First-principles data

## paramontroseite vanadium dioxide, under biaxial strain of -2.4% in the (010) plane
r²SCAN results
unit cell dimension a: 9.063 Å
cell length b: 2.851 Å
unit-cell parameter c: 4.692 Å
calculated density: 4.544 g cm⁻³
average nearest-neighbor distance: 1.830 Å
shortest O–X distance (X in the first shell): 1.811 Å
experiment: VO2 (Pnma): a = 9.446 Å (quoted from Muller and Joubert, on the paper's own axes); unstrained VO2 (paramontroseite, orthorhombic, Pnma): density = 4 g/cm³

## MgZnO2 [Cmmm], -0.5% biaxial strain in the (001) plane
r²SCAN results
unit cell dimension a: 7.728 Å
cell length b: 7.741 Å
unit-cell parameter c: 3.286 Å
calculated density: 4.112 g cm⁻³
average nearest-neighbor distance: 1.945 Å
shortest O–X distance (X in the first shell): 1.934 Å